Compound	Symmetry	System	Theory	Remark	Result	experiment
PbCdSeTe	R3m	-3% uniaxial strain along [11-20]	DFT (r2SCAN)	-	atomic volume 28.4 Å3/atom	-
B2 MgAg	-	at 16 GPa	PET-OMat-S (machine-learned potential)	-	atomic volume 15.6 Å3/atom	MgAg (Pm-3m) at ambient pressure: volume 17.64 Å³/atom (diffraction)
Ti4AlN3	P63/mmc	+3% uniaxial strain along [0001]	GFN1-xTB (tight binding)	-	E(ε) − E(0) 5.848 meV/atom; uniaxial stress σ (positive in tension) 5.885 GPa	-
monoclinic ZrSi2N4	Pm, #6	-	WC	-	calculated bandgap 2.03 eV	-
Zr3TaC4	R-3m	-	PET-OMat-S (machine-learned potential)	without LO-TO splitting	highest optical phonon frequency at Γ 673 cm-1	-
rhombohedral Hg2BiI	R3m, #160	-	DFT-PBE	-	formation energy -0.10 eV/atom	-
B20 manganese silicide	P213, #198	-	MACE-MPA-0 (machine-learned potential)	without LO-TO splitting	highest optical phonon frequency at Γ 400 cm-1	highest zone-centre phonon 450.9 cm⁻¹ (B20 cubic, single crystal, 40 K, inelastic neutron scattering)
SnSe (stannous selenide)	-	2D sheet, +4.8% biaxial strain in its plane	DFT-PBE	-	softest optical mode frequency at q = 0 (negative if unstable) 48.42 cm-1	-
hexagonal TiMoS4	P-6m2, #187	-	rev-vdW-DF2	doubtful: the average over energy may be far from the value at the Fermi level itself, and can even change the other way	DOS within ~0.2 eV of E_F 0.204 states/eV per atom	-
monoclinic InAlSb2	Cm, #8	-	LDA (VWN)	-	calculated bandgap 0.00 eV	-
B2AsSb	R3m	+2% uniaxial strain along [0001]	DFT-PBE	-	E(ε) − E(0) 5.174 meV/atom; uniaxial stress σ (positive in tension) 4.992 GPa	-
trigonal Ga2Al2N3P	P3m1, #156	-	DFT-PBE	-	atomic volume 13.2 Å3/atom	-
hexagonal K2VCS	P-6m2, #187	-	SevenNet-0 (machine-learned potential)	-	softest optical mode frequency at q = 0 (negative if unstable) -54.83 cm-1	-
hexagonal TaNbS2Se2	P-6m2, #187	on the lattice of TaReS2Se2	PBE+D3(BJ)	-	DOS within ~0.2 eV of E_F 0.850 states/eV per atom	-
trigonal Sn5C4Ge	P3m1, #156	-	PET-OMAD-S (machine-learned potential)	doubtful: it relaxed to a cell whose proportions differ from the given one's by over 8%	softest optical mode frequency at q = 0 (negative if unstable) 40.39 cm-1	-
B2 AlRu	-	-	DFT-PBE	-	crystal density 7.850 g/cc; ⟨d_NN⟩ 2.601 Å; lattice constant a 3.003 Å; ⟨d⟩ from the Al site to its 8 NNs 2.601 Å	density 7.87 g/cm³ (CsCl type (B2), theoretical density), a = 2.992 Å (diffraction)
orthorhombic HfNbC2	Pmmn, #59	-	DFT-PBE	-	DOS within ~0.4 eV of E_F 0.300 states/eV per atom	-
cubic BiFeO3 (bismuth iron oxide)	Pm-3m, #221	-	DFT-PBE	-	DOS within ~0.2 eV of E_F 0.536 states/eV per atom; spin polarization P close to the Fermi level -59.39 %; highest spin magnetic moment among all atomic sites 2.616 Bohr magnetons; energy difference ΔE with respect to the Pnma phase 111.6 meV/atom	BiFeO3 (perovskite, R3c): ordered moment 3.7 μB (for Fe, neutron diffraction)
cubic CdZnGa4O8	F-43m, #216	-	DFT-PBE	-	formation energy -1.69 eV/atom	-
Mg2BiBr	R-3m	-	DFT-PBE	-	DOS within ~0.2 eV of E_F 0.142 states/eV per atom	-
CdZnSSe	R3m	-	Stillinger-Weber (force field)	without LO-TO splitting	highest optical phonon frequency at Γ 425 cm-1	-
orthorhombic KY2CuS4	Cmcm, #63	-1% biaxial strain in the (001) plane	DFT-PBEsol	-	maximum distance from K to its first-shell neighbors 3.157 Å; strain component in the direction normal to (001) 0.651 %	-
rhombohedral Li2TaNbO6	R-3, #148	-2.4% biaxial strain in the (0001) plane	DFT-PBEsol	-	lattice constant a 5.042 Å; c lattice constant 13.97 Å; crystal density 6.214 g/cc; ⟨d_NN⟩ 1.944 Å; shortest Nb–X distance (X in the first shell) 1.970 Å; maximum distance from Nb to its first-shell neighbors 1.970 Å	-
trigonal Ti3Mo3C4Si2	P3m1, #156	+1.6% biaxial strain in the (0001) plane, other dimensions held	DFT-PBE	-	DOS within ~0.4 eV of E_F 0.511 states/eV per atom	-